{"compound": "ZnGeH₆", "space_group": "R3̄", "method": "DFT (PBEsol)", "calculated bandgap energy [eV]": 0.00}
{"compound": "calcium tungsten oxide (CaWO₄)", "space_group": "I4₁/a", "system": "biaxially strained by +2% in the (100) plane", "method": "hybrid DFT (HSE06)", "calculated bandgap energy [eV]": 5.54}
{"compound": "rubidium lithium yttrium chloride (RbLi₂YCl₆)", "space_group": "R3̄", "method": "hybrid DFT (HSE06)", "calculated bandgap energy [eV]": 6.76}
{"compound": "AcCd2BiO6", "space_group": "R3", "system": "-3.6% biaxial strain in the (0001) plane", "method": "hybrid DFT (HSE06)", "calculated bandgap energy [eV]": 2.39}
{"compound": "Pb₄SSe₂Te", "space_group": "P4̄m2", "method": "hybrid DFT (HSE06)", "calculated bandgap energy [eV]": 0.87}
{"compound": "manganese titanium antimonide (MnTiSb₂)", "space_group": "P3̄m1", "system": "lattice fixed to that of MnHfSb₂", "method": "PBEsol+DMFT", "calculated bandgap energy [eV]": 0.00}
{"compound": "C₁₄H₈N₂Se₃", "space_group": "Pca2₁", "system": "under an applied pressure of 4 GPa", "method": "r2SCAN+D3(BJ)", "calculated bandgap energy [eV]": 1.29}
{"compound": "ZrPdPtTl", "space_group": "F-43m", "method": "PBEsol+DMFT", "calculated bandgap energy [eV]": 0.00}
{"compound": "LiSrTeF", "space_group": "P4/nmm", "method": "hybrid DFT (HSE06)", "calculated bandgap energy [eV]": 3.39}
{"compound": "strontium copper oxide (Sr₃Cu₂O₅)", "space_group": "Cmmm", "method": "hybrid DFT (HSE06)", "calculated bandgap energy [eV]": 0.00}
{"compound": "C₂H₈FN₄O₄P", "space_group": "Cc", "method": "HSE06+D3", "calculated bandgap energy [eV]": 6.69}
{"compound": "americium antimonide (AmSb)", "space_group": "R3̄m", "method": "DFT (r2SCAN)", "calculated bandgap energy [eV]": 0.00}
{"compound": "hexagonal TiB₂", "method": "SCAN", "calculated bandgap energy [eV]": 0.00, "experiment": "band gap = 0 eV (a metal, no gap)"}
{"compound": "beta-cristobalite-type GeO₂", "space_group": "I4̄2d", "method": "hybrid DFT (HSE06)", "calculated bandgap energy [eV]": 5.86, "experiment": "GeO2 (rutile, P42/mnm): band gap = 4.68 eV"}
{"compound": "MoTiY₂CSi₂", "space_group": "Cm", "method": "hybrid DFT (HSE06)", "calculated bandgap energy [eV]": 0.00}
{"compound": "W₅Mo₄ intermetallic", "space_group": "I4/mmm", "system": "+4.5% strain along [110], no Poisson relaxation", "method": "DFT (PBEsol)", "calculated bandgap energy [eV]": 0.00}
{"compound": "vanadium tin tantalum oxide (VSn₂TaO₈)", "space_group": "Immm", "method": "HSEsol", "calculated bandgap energy [eV]": 2.08}
{"compound": "K2Cd", "space_group": "P6/mmm", "system": "on the lattice of K2Ag", "method": "hybrid DFT (HSE06)", "calculated bandgap energy [eV]": 0.00}
{"compound": "barium calcium manganese arsenide (BaCaMn₄As₄)", "space_group": "Pm", "system": "biaxially strained by +2% in the (001) plane", "method": "hybrid DFT (HSE06)", "calculated bandgap energy [eV]": 0.00}
{"compound": "BaSr2FeO5", "space_group": "Immm", "system": "spins ferromagnetic", "method": "hybrid DFT (HSE06)", "calculated bandgap energy [eV]": 0.00}
{"compound": "ZnPb₅S₃Te₃", "space_group": "P3m1", "system": "lattice fixed to that of Pb₅CdS₃Te₃", "method": "GW (G0W0@r2SCAN)", "calculated bandgap energy [eV]": 1.02}
{"compound": "molybdenum oxide (MoO₃)", "space_group": "Cmcm", "system": "uniaxial strain ε = -1% along [100]", "method": "rev-vdW-DF2", "remark": "doubtful: the gap is so narrow that the bands may be crossed or inverted", "calculated bandgap energy [eV]": 0.05, "experiment": "unstrained MoO3 (orthorhombic layered, Pnma): band gap = 3.0 eV"}
{"compound": "potassium iron oxide (K₃FeO₄)", "space_group": "I4/mmm", "method": "SCAN+rVV10", "calculated bandgap energy [eV]": 0.51}
{"compound": "C₂N₄O₄Te₃", "space_group": "C2/c", "method": "vdW-DF3-opt2", "calculated bandgap energy [eV]": 0.70}